Simulation summary

lithium strontium aluminum nitride LiSrAl3N4 in P-1, at the r²SCAN equilibrium geometry | LAK | computed E_gap 3.6 eV [experiment: band gap = 4.7 eV]
Be in P63/mmc | DFT-HSE06 | shear modulus (isotropic average) 168 GPa | effective isotropic Young modulus Y 348 GPa | Poisson's ratio (polycrystalline average) 0.0361 | single-crystal elastic constant C11 322 GPa | single-crystal elastic constant C12 25.2 GPa | single-crystal elastic constant C13 8.4 GPa [experiment: shear modulus = 147 GPa, Young's modulus = 303 GPa (298 K), Poisson's ratio = 0.05 (293 K), C11 = 292.3 GPa (hcp, single crystal), C12 = 26.8 GPa (single crystal, 300 K), C13 = 14 GPa (single crystal, 298 K, adiabatic)]
cesium holmium zinc telluride CsHoZnTe3 in Cmcm | revPBE+D3 | lattice parameter a 4.320 angstrom | lattice parameter b 16.725 angstrom | c-axis length 11.469 angstrom [experiment: a = 4.376, b = 16.721, c = 11.582 Å (153 K, X-ray diffraction, on the paper's own axes)]
P2Se5 in P2_1/c | OFR2 | lattice parameter a 6.933 angstrom | lattice parameter b 20.401 angstrom | c-axis length 5.703 angstrom | β 113.47 °
thortveitite-type Mn2P2O7, geometry optimized at the r²SCAN-D4 level | DFT-HSE06 (remark: on the structure from r²SCAN+D4, of the electrons alone, at long wavelengths) | optical refractive index 1.71 | birefringence 0.0267 [experiment: refractive index = 1.695 (at 589 nm)]
silver tungsten oxide Ag2WO4 in Pnn2 | r2SCAN, harmonic | ω_max(Γ) with LO-TO splitting 895 1/cm
BiSeI in Pnma | rVV10 | ΔHf -0.4 eV/atom [experiment: formation enthalpy = -102.7 kJ/mol (powder, 298 K, EMF of concentration cells)]
hexagonal close-packed Tl | HSE06+D3 | volume per atom 28 A^3/atom [experiment: volume = 28.57 Å³/atom (297 K, diffraction)]